Calculated properties

Calculations on half-Heusler TaFeSb in F-43m with GW (G₀W₀@PBE) yield a calculated band gap of 0.58 eV. In the lab, it shows a band gap of 0.53 eV (room-temperature FTIR reflectance).
Calculations on InAu7O4 in C2/m with HSE03 yield a calculated band gap of 1.08 eV.
With HSE06@PBE, we obtain for PbSi5N8 in R-3m a calculated band gap of 2.10 eV.
Calculations on HgMg3S2Te2 in P3m1 with DFT-PBEsol (remark: doubtful: the gap is so narrow that the bands may be crossed or inverted) yield a calculated band gap of 0.13 eV.
Calculations on a 2D sheet of molybdenum diselenide (MoSe2) (biaxially strained in plane by +0.75%) with HSE06@PBE yield a calculated band gap of 1.80 eV.
Calculations on ZrTiH4 in C2/m ((001) plane strained biaxially by -2%) with DFT-PBE yield a calculated band gap of 0.00 eV.
With DFT (r2SCAN), we obtain for BST50 (BaSrTi2O6) in Amm2 a calculated band gap of 2.19 eV. Experimentally, Ba0.5Sr0.5TiO3 (alloy, Pm-3m) has an optical gap of 3.05 eV (film, spin-coated at 5500 rpm on Si, annealed at 850 C, Tauc plot from reflectance).
Calculations on cubic barium titanate in Pm-3m (uniaxial strain ε = -1% along [111]) with GW (G₀W₀@PBE) yield a calculated band gap of 2.89 eV. When unstrained BaTiO3 (Pm-3m) is measured, the band gap is 3.41 eV (thermal gap from high-temperature equilibrium conductivity (above 600 C), conductivity minimum vs PO2).
With DFT-PBEsol, we obtain for Ta2WCN2 in Pm (+3.6% uniaxial strain along [001]) a calculated band gap of 0.00 eV.
Calculations on LaYSc2O6 in P-3m1 (+3.6% shear deformation between [11-20] and [0001]) with DFT-PBEsol yield a calculated band gap of 3.24 eV.
With DFT-PBE, we obtain for CuAu-ordered GaAlN2 in P-4m2 (-3% uniaxial strain along [001]) a calculated band gap of 2.76 eV.
With HSE06@PBE, we obtain for aluminum chloride (AlCl3) in C2/m (2 GPa) a calculated band gap of 6.40 eV.
Calculations on Fe2Co3Ag3 in P4mm ([100] axis strained by +2.4%, remaining dimensions unchanged) with DFT-PBE yield a calculated band gap of 0.00 eV.
Calculations on Cu2ZnSnSTe3 in P1 (uniaxial strain ε = -2.4% along [001]) with DFT (LDA) yield a calculated band gap of 0.00 eV.
With PBE+D3(BJ), we obtain for CuC5N3H4S in P2_1 (+1% biaxial strain parallel to (001), zero out-of-plane strain) a calculated band gap of 1.29 eV.
With r²SCAN+rVV10, we obtain for GaAlO3 in Cc (on the lattice of InAlO3) a calculated band gap of 2.71 eV. When GaAlO3 (alloy, R-3c) is measured, the band gap is 6.45 eV (film, XPS energy-loss onset).
Calculations on YScInN3 in P3m1 (+1.6% biaxial strain parallel to (10-10), zero out-of-plane strain) with WC yield a calculated band gap of 1.06 eV.
Calculations on wurtzite zinc oxide ((0001) plane strained biaxially by -0.75%) with DFT-PBEsol yield a calculated band gap of 0.71 eV. When unstrained ZnO (P63mc) is measured, the band gap is 3.2 eV (300 K).
With rev-vdW-DF2, we obtain for TiSi2O6 in C2 a calculated band gap of 4.25 eV.
With DFT-PBE, we obtain for Li2CoCl4 in Cmmm a calculated band gap of 0.24 eV.
Calculations on Ga3ScAl2N6 in P31m with GW (G₀W₀@PBE) yield a calculated band gap of 3.94 eV.
Calculations on BaSrHf2O6 in Cmmm with hybrid DFT (HSE06) yield a calculated band gap of 5.14 eV.
With GW (G₀W₀@PBEsol), we obtain for GaAl2P3 in I-4m2 ((100) plane strained biaxially by +2%) a calculated band gap of 2.12 eV.
Calculations on HfCo2GeSi4 in Pm with DFT (r2SCAN) yield a calculated band gap of 0.00 eV.
Calculations on IrPt3GeSi3 in R3 (at 4.5 GPa) with DFT-PBEsol yield a calculated band gap of 0.00 eV.
With PBE+D3, we obtain for InGaAsSb in P3m1 ((0001) plane strained biaxially by -1.2%) a calculated band gap of 0.00 eV.
Calculations on GeSi2O6 in C2 ((001) plane strained biaxially by +3%) with HSE06@PBE yield a calculated band gap of 6.58 eV.
With WC, we obtain for ScIn2AlO6 in R3 a calculated band gap of 2.46 eV.
Calculations on SrCaTi2O6 in I-42m with HSEsol yield a calculated band gap of 3.62 eV.
Calculations on NbAs in I41md (+3% biaxial strain in the (100) plane, other dimensions held) with DFT-PBEsol yield a calculated band gap of 0.00 eV. As measured, unstrained NbAs (I41md) has a band gap of 0 eV (metallic, no gap).
Calculations on Pd2AlSi2 in P-3m1 (using the Co2AlSi2 cell parameters) with PW91 yield a calculated band gap of 0.00 eV.
With DFT-PBEsol, we obtain for Si5GeN8 in Cc a calculated band gap of 4.17 eV.